- Sn2PtS6 in R-3, sheet, 1 layer: GW (G₀W₀@PBE) calculated direct band gap 3.673 eV
- trigonal Zn₃S₂Se in P31m, trigonal: MS-B86bl calculated direct band gap 2.120 eV
- orthorhombic ordered Sn₀.₅Ge₀.₅O₂ in Pmmm, orthorhombic, (001) surface plane, 9.8 Å thick film: DFT-r2SCAN calculated direct band gap 1.495 eV
- rhombohedral ordered LiMg₀.₅Zn₀.₅N in R3m, rhombohedral, (11-20) surface plane, 8.7 Å thick film: DFT (LDA) calculated direct band gap 1.014 eV
- monoclinic PtHf₃S₈ in P2/m, monoclinic: HSE12 calculated direct band gap 2.276 eV, m_h* (harmonic average over directions) 0.540 m_0
- monoclinic Sn₃S₄Se₂ in C2/m, monoclinic, ultrathin sheet, 2 ML: HSE06@PBE calculated direct band gap 1.669 eV
- monoclinic ThK₄O₄ in C2/m, monoclinic, (010) surface plane, 7.5 Å thick film: DFT-HSE06 calculated direct band gap 2.253 eV
- monoclinic ordered Sn₀.₈Ge₀.₂S₀.₈Se₁.₂ in Cm, monoclinic, ultrathin sheet, 2 ML: HISS calculated direct band gap 1.479 eV, m_h* (harmonic average over directions) 0.358 m_0
- monoclinic In₃Se₂S₂ in C2/m, monoclinic, (110) surface plane, 14.8 Å thick film: DFT-HSE06 calculated direct band gap 0.855 eV
- hexagonal MoTe₂ in P-6m2, hexagonal, ultrathin sheet, 1 layer thick: LAK calculated direct band gap 1.227 eV; vs observed: MoTe2 (P63/mmc): smallest direct gap = 1.06 eV (roughly, as the A exciton's energy, at an unstated temperature, by spectroscopic ellipsometry, on exfoliated multilayer flakes)
- BiSr₂I, thin (11-20)-oriented layer, ca. 10 Å thick, in the ordered crystal's own setting, outermost Bi sites occupied by P: DFT-HSE06 calculated direct band gap 1.615 eV
- rhombohedral TlLaSeTe in R3m, rhombohedral, (11-20) surface plane, 4.5 Å thick film: HSE12s+SOC calculated direct band gap 2.592 eV
- orthorhombic MgCN₂ in Pnma, orthorhombic, (010) surface plane, 4.9 Å thick film: r²SCAN+rVV10 calculated direct band gap 3.657 eV
- monoclinic AlIn₂As₂Sb in Cm, monoclinic, (010) surface plane, 8.6 Å thick film: DFT-HSE06 calculated direct band gap 1.727 eV
- Ta₂SrO₆, thin (010)-oriented layer, ca. 8 Å thick, in the ordered crystal's own setting, outermost Ta sites occupied by Sb: sX-LDA calculated direct band gap 3.945 eV
- TiO2-II in Pbcn: DFT-HSE06 calculated direct band gap 4.296 eV; vs observed: TiO2 (anatase, I41/amd): smallest direct gap = 3.5 eV
- rhombohedral LuYO₃ in R3c, rhombohedral: HSEsol calculated direct band gap 5.928 eV
- monoclinic TeSe₂ in C2, monoclinic, ultrathin sheet, 2 ML: SCAN+rVV10 calculated direct band gap 1.643 eV
- rhombohedral Mo₂Nb₂O₁₁ in R-3m, rhombohedral: HSE06+D3 calculated direct band gap 3.620 eV
- tetragonal Cs₂GeI₄ in I4/mmm, tetragonal, (100) surface plane, 11.6 Å thick film: HSEsol calculated direct band gap 1.579 eV
- monoclinic SnPb₄Se₂Te₃ in Cm, monoclinic, (010) surface plane, 6.7 Å thick film: DFT-HSE06 (remark: doubtful: two programs disagree under PBEsol) calculated direct band gap 1.145 eV
- ordered In₀.₅Ga₀.₅N, thin (100)-oriented layer, approximately 8 Å in thickness, {11-20}-oriented in the parent hexagonal frame, aluminum in place of the outermost indium: HISS calculated direct band gap 2.813 eV
- orthorhombic CdPb₂S₃ in Imm2, orthorhombic, (100) surface plane, 4.2 Å thick film: DFT (LDA) calculated direct band gap 1.750 eV
- tetragonal ordered HgSe₀.₂Te₀.₈ in I-4, tetragonal, (100) surface plane, 10.2 Å thick film: DFT-PBEsol calculated direct band gap 1.073 eV